crystal  symmetry  system  method  remark  result  expt.
F2GeSr2Te2  P-4m2  -  PET-MAD-S 1.6 (machine-learned potential)  doubtful: the cell is unstable against strain in DFT  second-order elastic constant C11 78.51 GPa; second-order elastic constant C12 24.21 GPa; second-order elastic constant C13 34.30 GPa; second-order elastic constant C33 64.06 GPa; second-order elastic constant C44 -59.14 GPa  -
MoRu2Ti3  Cmmm  -  r2SCAN  -  dimensionless electron–phonon coupling λel-ph 0.617; mean free path of electrons at 300 K 6.460 nm  -
In5As4Sb  R3m  -  PBEsol  -  Voigt–Reuss–Hill shear modulus 23.87 GPa; E_VRH 62.14 GPa; second-order elastic constant C11 88.10 GPa; second-order elastic constant C12 37.16 GPa; second-order elastic constant C13 30.89 GPa; second-order elastic constant C33 95.98 GPa  -
NaTlTe2  R-3m  -  PET-OMat-S (machine-learned potential)  -  average volume per atom 32.7 Å³ per atom  -
CsHSe  Pm  -  rev-vdW-DF2  -  E_f -0.76 eV/atom  CsHSe (Pm-3m): formation enthalpy -36.7 kcal/mol (298 K)
Ga2Se2Te  I4_1md  -4.5% biaxial strain in (110), no Poisson relaxation  r2SCAN  -  lowest zone-center optical phonon frequency (negative if imaginary) 49.51 cm-1  -
AlGaN3Sc  I4mm  +0.8% axial strain in the [001] direction  HSE06  -  calculated lowest direct bandgap 1.998 eV  -
FeNiTi4  P4/mmm  -  r2SCAN  -  lowest zone-center optical phonon frequency (negative if imaginary) 103.1 cm-1  -
Nb2O5  C2/m  -  r2SCAN+D3(BJ)  -  lowest zone-center optical phonon frequency (negative if imaginary) 57.07 cm-1; average high-frequency dielectric constant 4.103; orientationally averaged refractive index in the long-wavelength limit 2.026  Nb2O5 (B, C2/c): refractive index 2.64 (at 632.8 nm)
Al4GaSb4As  Imm2  -  GW (G0W0@r2SCAN)  -  calculated band gap 1.48 eV  -
InO4V-III  -  -  PET-OMat-S (machine-learned potential)  -  average volume per atom 14.4 Å³ per atom  volume 13.53 Å³/atom (diffraction)
C3NZr4  Cmmm  -  PBEsol  -  E_f -1.22 eV/atom  -
Rb2Li2CaZnSe4  C222  -  PBEsol  -  static dielectric constant κ 10.8  -
Cd2Mg2SSe3  P3m1  -  r2SCAN+D3(BJ)  without LO-TO splitting  maximum zone-center phonon frequency (no LO-TO splitting) 363 cm-1  -
NaTaN2  R-3m  at 7.5 GPa  HSE06@PBE  -  calculated lowest direct bandgap 3.200 eV  -
GaMo2Ti  P4/mmm  -  r2SCAN+SOC  -  density of states within about 0.2 eV of the Fermi energy 0.488 states/eV per atom  -
Cd2MgSe2Te  C2/m  -  r2SCAN  -  average volume per atom 24.0 Å³ per atom  -
IrSn2  Fm-3m  -  vdW-DF-cx  -  E_f -0.30 eV/atom  -
Ag2CuPt3  P-3m1  -  EAM (force field)  -  lowest zone-center optical phonon frequency (negative if imaginary) 34.43 cm-1  -
Al2As2InP  Imm2  under 0.5 GPa  PBEsol  -  lowest zone-center optical phonon frequency (negative if imaginary) 74.13 cm-1; isotropic average of the lattice thermal conductivity tensor at 300 K 22.65 W/(m K); directionally averaged lattice thermal conductivity at 300 K without isotope scattering 22.70 W/(m K)  -
Sr2AgO2Cl  R-3m  -  PBEsol  -  bulk modulus 55 GPa  -
BiPtTe  Pmn2_1  +2.4% [001] uniaxial strain, lateral dimensions fixed  r2SCAN  -  density of states within about 0.2 eV of the Fermi energy 0.522 states/eV per atom; strain energy 6.731 meV atom⁻¹; stress along the uniaxial loading direction (positive for tension) 3.255 GPa  -
Ir3V  P6_3/mmc  -  MS-B86bl  doubtful: it includes the strain energy of another functional's geometry  E_f -0.55 eV/atom  -
Al2CuZr  P4/mmm  -  HISS  -  density of states within about 0.2 eV of the Fermi energy 0.277 states/eV per atom; average electron speed at the Fermi level 7.427 10⁵ m/s; Voigt–Reuss–Hill shear modulus 81.05 GPa; E_VRH 197.6 GPa; second-order elastic constant C11 199.3 GPa; second-order elastic constant C12 81.77 GPa  -
ScTe2Tl  R-3m  -  PBEsol  -  calculated band gap 0.00 eV  -
AlAs2Bi2In3  P3m1  -  r2SCAN  -  average volume per atom 31.7 Å³ per atom  -
Ba2H7Tc  Cm  -  r2SCAN  -  lowest zone-center optical phonon frequency (negative if imaginary) 46.90 cm-1; average high-frequency dielectric constant 4.103; orientationally averaged refractive index in the long-wavelength limit 2.026  -
BiCa2O6Sc  R3  +1.12% shear, axes [0001] and [11-20]  HSE06  -  calculated band gap 3.86 eV  -
KNa2S2SbSe2  Fmm2  -  r2SCAN  -  average volume per atom 27.2 Å³ per atom  -
Hf2Ir  I4/mcm  -  GAM  -  average volume per atom 19.8 Å³ per atom  -
C2N3Nb6O  Cm  -2.4% biaxial strain parallel to (001)  r2SCAN  -  calculated band gap 0.00 eV  -
O6V2Zn  Amm2  -1% biaxial strain parallel to (001)  r2SCAN  without LO-TO splitting  maximum zone-center phonon frequency (no LO-TO splitting) 1076 cm-1  unstrained O6V2Zn (C2/m): highest zone-centre phonon 914 cm⁻¹ (powder, Raman)